Calculated properties

crystal  space group  case  theory  atomic volume [Å3/atom]  experiment
CrSi2  P6422  -1.5% biaxial strain in the (0001) plane  DFT-PBEsol  11  unstrained CrSi2 (P6422): volume 12.02 Å³/atom (diffraction)